Simulation summary

| compound | symmetry | system | method | remark | volume [Å³/atom] | lab value |
|---|---|---|---|---|---|---|
| Zn$_{2}$Hg$_{3}$STe$_{4}$ | R3m | - | r²SCAN | - | 30.8 | - |
| FeTiAs | P-62m | - | r²SCAN | - | 13.4 | - |
| SnZnAg$_{2}$S$_{4}$ | Ama2 | - | WC | - | 22.8 | - |
| Pb$_{2}$CN$_{2}$Cl$_{2}$ | C2/m | - | GGA-PBEsol | - | 20.8 | - |
| Au$_{2}$SrGeO$_{4}$ | I222 | uniaxial strain ∥ [010]: -3% | HSE | - | 16.8 | - |
| 8H-ZnS | P63mc | +1.2% biaxial strain in the (11-20) plane | r²SCAN | - | 19.8 | unstrained ZnS (8-layer polytype, P63mc): volume = 19.71 Å³/atom (diffraction) |
| Sc2CoPb | P4/mmm | - | GGA-PBEsol | - | 19.3 | - |
| ZrLa$_{2}$MgO$_{6}$ | R-3 | - | r²SCAN | - | 13.2 | - |
| C12H4I4O2S4 | P-1 | - | r²SCAN+D3(BJ)-ATM | - | 17.1 | volume = 17.76 Å³/atom (300 K, diffraction) |
| Al$_{11}$Ti$_{5}$ | P4mm | - | EAM (force field) | - | 16.6 | - |
| V4IrNi3 | R-3m | at 4.5 GPa | MACE-MPA-0 (machine-learned potential) | - | 12.6 | - |
| ZnAl$_{2}$Mg$_{2}$S$_{6}$ | C2/m | - | GGA-PBEsol | - | 17.5 | - |
| rock-salt CsF | Fm-3m | - | r²SCAN | - | 27.2 | volume = 27.11 Å³/atom (diffraction) |
| RuW$_{2}$ | P-3m1 | - | HSE | - | 15.1 | - |
| Pd$_{3}$Si$_{4}$ | C2/m | +1% equibiaxial strain in (001) | GGA-PBEsol | - | 15.6 | - |
| ordered Ga$_{0.75}$In$_{0.25}$As | P3m1 | - | GFN1-xTB (tight binding) | - | 24.3 | - |
| AgSb$_{2}$Br$_{12}$ | P-1 | - | optB88-vdW | - | 29.3 | - |
| MgPb4Se4Te | I4mm | - | r²SCAN | - | 29.3 | - |
| C$_{4}$H$_{10}$Br$_{2}$CuN$_{10}$ | P-1 | under 4 GPa | MACE-MPA-0+D3(BJ) (machine-learned potential) | - | 10.1 | C4H10Br2CuN10 (P-1) at ambient pressure: volume = 11.06 Å³/atom (295 K, diffraction) |
| Hf2PdAs4 | P-4m2 | - | r²SCAN | - | 18.6 | - |
| BiSr$_{2}$I | P4/mmm | P2/m ordered phase, 67% dissimilar pairs | r²SCAN | - | 39.7 | - |
| BiYLa$_{3}$Sb$_{3}$ | Amm2 | - | GAM | - | 35.8 | - |
| CuF$_{3}$ | C2/m | - | r²SCAN+D3(BJ) | - | 11.9 | - |
| TaInO$_{4}$ | Pnc2 | - | HSE | - | 12.1 | TaInO4 (P2/c): volume = 11.98 Å³/atom (diffraction) |
| PtCe | Cmcm | - | PET-OMat-S (machine-learned potential) | - | 23.6 | volume = 23.78 Å³/atom (diffraction) |
| PdMn | P4/mmm | under 12 GPa | GGA-PBEsol | not the ground state | 13.5 | PdMn (P4/mmm) at ambient pressure: volume = 14.84 Å³/atom (diffraction) |
| BiInZnTe | R3m | - | DFT-LDA | - | 32.6 | - |
| Pt$_{14}$CrNb | P-1 | - | HSE | - | 15.2 | - |
| AlHf$_{7}$C$_{2}$N$_{2}$ | Pmm2 | under 12 GPa | r²SCAN | - | 14.4 | - |
| C$_{9}$H$_{8}$BrNO | P-1 | under 4 GPa | r²SCAN+D3(BJ) | - | 8.5 | C9H8BrNO (P-1) at ambient pressure: volume = 10.67 Å³/atom (298 K, diffraction) |
| ordered ZnSe$_{0.8}$Te$_{0.2}$ | I4/mmm | - | MACE-MPA-0 (machine-learned potential) | - | 20.2 | - |
| rock-salt SrO | Fm-3m | - | MACE-MPA-0 (machine-learned potential) | - | 17.6 | volume = 17.01 Å³/atom (diffraction) |